Computed values

Formula	Space group	System	Method	Result	measured
Au₇Ag₄Pd	P1̄	(0 0 1) facet	r²SCAN	WF 4.82 eV	-
ordered ScIn₀.₅Al₀.₅	P4/mmm	-	r²SCAN	ρ 4.62 g/cm³; formation energy ΔEcp relative to the most competing phases 9 meV/atom; cohesive energy Ec 4.02 eV per atom; electronic density of states at the Fermi level N(EF) 0.54 per eV per atom	-
RuNb₂B₂	P4/mnc	-	r²SCAN	V/N 11.9 Å³/atom	-
ErCrO3	Pnma	-	r2SCAN+U	ρ 8.27 g/cm³; formation energy ΔEcp relative to the most competing phases -50 meV/atom	-
Ti₂YN	Cmmm	-	r²SCAN	B0 109 GPa	-
ordered MgTe₀.₅Se₀.₅	P4̄m2	(1 1 2) facet	r²SCAN	surface energy 0.42 J/m2	-
MgNa₂GeO₄	Pc	-	the RPA on the volume (on PBEsol's orbitals)	V_RPA 13.41 Å³/atom	-
Bi₁₂GeO₂₀	I23	-	r²SCAN	V/N 16.0 Å³/atom	volume 15.82 Å³/atom (diffraction)